First-principles data

BiVC2 (P3m1), sheet, 2 layers | PBE+D3(BJ) | ⟨dNN⟩: 2.102 angstrom | distance between the outermost atomic planes: 20.46 angstrom | mean interlayer distance: 11.84 angstrom
monoclinic In2ScGaZn2O8 (Pm, monoclinic) | SevenNet-l3i5 (machine-learned potential) | formation energy: -1.91 eV/atom
rhombohedral TiNbC2(11-20) surface (R-3m, rhombohedral), d_slab = 7.7 Å | rSCAN | E_vac − EF: 3.88 eV
trigonal TaMnAl10 (P312, trigonal), neutral aluminum vacancy (V(Al)) (site 2 of 5), 36-atom simulation cell | PBE | mean density of states in a window of roughly ±0.4 eV centred on EF: 0.405 states/eV per atom | electron spin polarization in an energy window around EF: -15.61 % | total spin magnetic moment of the cell: 2.068 μB | largest atomic spin magnetic moment: 1.304 μB
rhombohedral Hf2PtNiGe2 (R3m, rhombohedral), substitutional aluminum on the germanium site (Al(Ge)) (4-fold site), sublattice concentration 1/8 | optB88-vdW | calculated largest Eg near the Fermi energy: 0.731 eV | calculated energy separation between the highest filled and lowest empty states: 0.000 eV
trigonal ordered Ga0.75Al0.25N (P3m1, trigonal) | HSE06@PBE | calculated bandgap: 3.39 eV [experimental value: Ga0.75Al0.25N (alloy, amorphous): optical gap 4.1 eV (film, from transmission cutoff near 300 nm, UV-visible transmission)]
NaCl, substitutional selenium on the chlorine site (Se(Cl)), sublattice concentration 1/16 | PBE+D3 | total spin magnetic moment of the cell: 1 μB | largest atomic spin magnetic moment: 0.779 μB
monoclinic HfZrSn2S8 (Pm, monoclinic), two-dimensional crystal, 2 monolayers | HSE06@PBE | CBM depth below vacuum: 5.00 eV
zinc-blende HfC | PBEsol | average volume per atom: 15.6 Å³/atom
GeSi5 (Cmc21), neutral Si vacancy (site 2 of 5), 36-atom cell | r²SCAN | mean radial displacement of the defect's first coordination shell (positive outward): -0.094 angstrom | maximum atomic displacement in the host lattice: 0.345 angstrom
LuAsO4 (I41/amd), Mo substituting for As, 1 in 8 | PBEsol | cell parameter a: 6.971 angstrom | unit-cell edge length c: 6.260 angstrom | average bond length at the dopant site (4 nearest neighbors): 1.819 angstrom | ΔV/V (per-atom volumes): 1.031 %
monoclinic Ge2Sb2Te5(010) surface (Cm, monoclinic), d_slab = 6.0 Å | HSE06 | calculated min. direct gap: 1.047 eV [experimental value: bulk Ge2Sb2Te5 (alloy, P-3m1): optical gap 0.5 eV (optical absorption edge)]